27R-CSi, -1% axial strain in the [0001] direction by PET-OMat-S (machine-learned potential) → average volume per atom 10.4 A^3/atom; vs experiment: unstrained CSi (27-layer polytype, R3m): volume = 10.34 Å³/atom (diffraction)
BePbSn2Te4 (space group P2/m) by HSE06 hybrid DFT → average volume per atom 29.8 A^3/atom
BeHg2Zn2Te5 (space group R3m) by PET-OMat-S (machine-learned potential) → average volume per atom 31.0 A^3/atom
GeSi (space group Pmm2) by GFN1-xTB (tight binding) → average volume per atom 23.2 A^3/atom
rock-salt InTe by DFT (PBEsol) → average volume per atom 29.0 A^3/atom; vs experiment: volume = 29.22 Å³/atom (diffraction)
In2GaAlAs4 (space group P-4m2) by PET-OMAD-S (machine-learned potential) → average volume per atom 25.4 A^3/atom
RbAuC2 (space group P4/mmm), -3% uniaxial strain along [001] by DFT (PBEsol) → average volume per atom 25.0 A^3/atom
AgCuF6 (space group P312) by DFT (PBEsol) → average volume per atom 12.0 A^3/atom
CuGeInS4 (space group I-4) by DFT-LDA → average volume per atom 21.0 A^3/atom
NiPtAl2 (space group P4/mmm), -0.8% uniaxial strain along [001] by HSE06 hybrid DFT → average volume per atom 13.2 A^3/atom
AgAu (space group Pmmn) by DFT (PBEsol) → average volume per atom 16.8 A^3/atom
GeNi (space group I41/amd) by PET-MAD-S 1.6 (machine-learned potential) → average volume per atom 12.6 A^3/atom; vs experiment: GeNi (Pnma): volume = 13.40 Å³/atom (diffraction)